Ge4ICl [P3m1] was studied in r2SCAN+D4, where its volume per atom equals 27.8 Å3/atom.
Within a Pourbaix diagram (r2SCAN, with tabulated energies of ions and oxides), NiTeSe [P2_13] is found to have an atomic fraction lost to dissolution or gas evolution at pH 0 and 0 V (excluding O and H) of 67 %, a volume ratio of oxygen-containing solid products to the parent phase at pH 0 and 0 V of 0.0 and an aqueous decomposition free energy ΔG_pbx at 0 V and pH 0 of 0.24 eV/atom.
Within r²SCAN, GdLuSc2Al4 [Pmmm] is found to have a volume per atom of 20.9 Å3/atom.
Within r2SCAN+rVV10, CsTh2Se6 [Immm] is found to have a ρ_calc of 6.34 g/cc, an energy above the convex hull of competing phases of 14 meV per atom, an atomization energy per atom of 4.99 eV/atom and a Fermi-level density of states of 0.07 per eV per atom.
Within r2SCAN+rVV10, EuB2OF6 [P1] (remark: the magnetic order is undecided) is found to have a largest local moment of 6.82 μ_B, a saturation magnetic polarisation Js of 0.75 T and an E(lowest non-FM order) − E(FM) of 0.0 meV per magnetic atom.
Na2CrCl4 [P2_1/c] was studied in r2SCAN+U+rVV10, where its volume per atom equals 22.0 Å3/atom. When Na2CrCl4 (P21/c) is measured, the volume is 22.69 Å³/atom (diffraction).
Yb2CH2 [P-3m1] was studied in r²SCAN, where its largest local moment equals 0.66 μ_B, its saturation magnetic polarisation Js equals 0.00 T, its absolute DOS spin polarization at EF equals 0.0 % and its E(lowest non-FM order) − E(FM) equals -7 meV per magnetic atom.
Within r2SCAN+rVV10, CsFeCu3As2 [Pnma] (remark: the magnetic order is undecided) is found to have a largest local moment of 2.96 μ_B, a saturation magnetic polarisation Js of 0.00 T, an absolute DOS spin polarization at EF of 0.0 % and an E(lowest non-FM order) − E(FM) of -1 meV per magnetic atom.
Within PBE, TaMnSi [Pnma] is found to have a ρ_calc of 10.46 g/cc, an energy above the convex hull of competing phases of -73 meV per atom, an atomization energy per atom of 6.11 eV/atom and a Fermi-level density of states of 0.36 per eV per atom.
Within r2SCAN+U, Ag3Ni2F7 [Amm2] is found to have an E(lowest non-FM order) − E(FM) of -7 meV per magnetic atom.
Within r²SCAN, Al5C3N [P6_3/mmc] is found to have a ρ_calc of 3.08 g/cc, an energy above the convex hull of competing phases of 46 meV per atom and an atomization energy per atom of 5.55 eV/atom. In experiments on Al5C3N (P63mc), the density is 3.039 g/cm³ (X-ray density, X-ray diffraction).
Ac2CrH6 [Fm-3m] was studied in r²SCAN, where its magnetization M equals 0.00 μB/atom.
Cr3CN [Cmcm] (treated as non-magnetic) was studied in r²SCAN, where its ρ_calc equals 6.96 g/cc, its atomization energy per atom equals 4.71 eV/atom and its Fermi-level density of states equals 0.905 per eV per atom.
NaBiPoI2 [R3m] was studied in optB86b-vdW, where its ρ_calc equals 6.38 g/cc.
Within r2SCAN+rVV10, MgTi2N2Cl4 [C2/m] is found to have a ρ_calc of 2.63 g/cc, an energy above the convex hull of competing phases of 181 meV per atom and an atomization energy per atom of 4.76 eV/atom.
KLa2GaS5 [I4/mcm] was studied in HSE06, where its theoretical direct gap Eg^dir equals 1.92 eV.
AIS [R-3m] was studied in r²SCAN, where its volume per atom equals 19.9 Å3/atom. When AgInS2 (R-3m) is measured, the volume is 19.76 Å³/atom (diffraction).
Be11Al2C7 [R3m] was studied in a learned potential, on a structure that the potential relaxed and DFT didn't, where its MLIP-relaxed volume (no DFT relaxation) equals 7.52 Å3/atom, its formation energy from a machine-learning potential on its own relaxed structure without DFT relaxation equals -0.292 eV/atom and its machine-learned force field energy above the hull of competing phases (MLFF-optimised geometry, not optimised by DFT) equals 45 meV per atom.
Within G0W0 with the Bethe-Salpeter equation (from r2SCAN), sodium tetrathioarsenate [P-42_1c] is found to have a theoretical optical band gap (G0W0-BSE) of 3.16 eV, a lowest direct excitonic transition energy from G₀W₀ and the Bethe–Salpeter equation of 3.16 eV and a theoretical Eb of the optical-gap exciton of 0.46 eV.
Within r2SCAN+D4, PCl3·H2O [P21] is found to have a magnetization M of 0.00 μB/atom.
Within r²SCAN, lithium rubidium molybdate [P6_3] is found to have a formation energy from the elements of -2.31 eV/atom.
Ag2AcBS4 [I-42m] was studied in r²SCAN, where its r2SCAN-calculated ε_inf equals 6.95.
Rb3KNa2P2 [P-4m2] was studied in r2SCAN+rVV10, where its formation energy from the elements equals -0.34 eV/atom.
Within r²SCAN, Au3Ga2Sn [P63/mmc] is found to have a B0 of 94 GPa.
Within r2SCAN+U, SrV8O20 [P2] is found to have a ρ_calc of 3.41 g/cc and an energy above the convex hull of competing phases of 19 meV per atom.
Within r²SCAN, NiZn3 [Fm-3m] is found to have a volume per atom of 12.6 Å3/atom.
Li2ErYTe4 [R-3m] was studied in rev-vdW-DF2, where its volume per atom equals 28.0 Å3/atom.
Within r2SCAN+rVV10, TlMg4AsSe4 [R3m] is found to have a theoretical bandgap of 0.54 eV.
CaBr4 [R-3m] was studied in r2SCAN+rVV10, where its magnetization M equals 0.00 μB/atom.
Within r2SCAN+rVV10, Hg3IBr5 [Cmc2_1] is found to have a volume per atom of 32.9 Å3/atom.
Within HSEsol, BaY2Se4 [Cm] is found to have a volume per atom of 31.5 Å3/atom.
Li3TaS4 [I-42m] was studied in r2SCANh, where its magnetization M equals 0.00 μB/atom.